Within LDA, NaZnAs (P4/nmm) ((001) in-plane biaxial strain of +0.75%) is found to have a lowest optical phonon at the zone centre (negative if imaginary) of 69.71 cm⁻¹. Hg11Ga4P4Cl16 (C2/m) (uniaxially strained by +2% along [001]) was studied in LDA, where its mean electron effective mass equals 0.45 m_e. Within LDA, a sheet of TlI is found to have an electron affinity of 2.70 eV. Ta4Al3Ru (Im-3m) was studied in PET-OMat-S (machine-learned potential) (remark: doubtful: the cell is unstable against strain in DFT), where its elastic constant C11 equals 54.12 GPa, its elastic constant C12 equals 230.4 GPa and its elastic constant C44 equals 24.92 GPa. Within PBE, MoCr3O8 (Cmmm) (under 1.5 GPa pressure) is found to have a volume of 10.2 Å³/atom. Within PBEsol, RuPd2NiGe2 (P-4m2) (+1% biaxial strain in (001), no Poisson relaxation) is found to have a mean distance to the nearest neighbour of 2.435 Å, a shortest distance from Ru to its first shell of neighbours of 2.429 Å and a longest distance from Ru to its first shell of neighbours of 2.596 Å. Within PBEsol, ZrC (P63/mmc) (started as P63/mmc) is found to have a calculated band gap of 0.00 eV. In experiments on unstrained Fe0.25Co0.25Ni0.25Pd0.25 (alloy, Fm-3m), the saturation moment per atom is 1.478 μB (magnetization isotherm at 50 K). Within PBEsol, FeCoPdNi (Pmmm) ((100) in-plane biaxial strain of -1.5%) is found to have a net magnetic moment of 1.38 μB/atom. Experiment gives Si0.5Ge0.5 (diamond-type random alloy, Fd-3m) a highest zone-centre phonon of 490 cm⁻¹ (film, 300 K, Raman scattering). wurtzite Si0.5Ge0.5 (uniaxially strained by -2.25% along [1-100]) was studied in GFN1-xTB (tight binding) (remark: without LO-TO splitting), where its highest zone-center phonon frequency equals 345 cm-1. LiAg7 (Fm-3m) (at the lattice parameters of LiPd7) was studied in PBEsol, where its mean distance to the nearest neighbour equals 2.719 Å and its mean distance from the Ag site to its 12 nearest neighbours equals 2.719 Å. Ta2Nb2MoC5 (R-3m) ((0001) in-plane biaxial strain of +1%) was studied in PBE, where its strain normal to the (0001) plane equals -0.763 %. ordered K0.5Li0.5TaO3 (Cmmm) was studied in PBEsol, where its mean electron effective mass equals 0.39 m_e. Within r2SCAN, Zr3MoN4 (Cmmm) (uniaxially strained by +0.75% along [010]) is found to have a density of states within about 0.2 eV of the Fermi level of 0.278 states/eV per atom. WAlN2 (P3m1) ((0001) in-plane biaxial strain of -1.5%) was studied in SevenNet-0 (machine-learned potential), where its volume equals 11.4 Å³/atom. LiGaS2 (lithium gallium disulfide) (P3m1) was studied in PET-MAD-S 1.6 (machine-learned potential), where its lowest optical phonon at the zone centre (negative if imaginary) equals 79.26 cm⁻¹. As measured, CdSnO3 (Pnma) has an optical gap of 3.0 eV (at an unstated temperature). CdSnO3 (cadmium metastannate) (Cm) was studied in mBJ, where its calculated smallest direct gap equals 2.142 eV.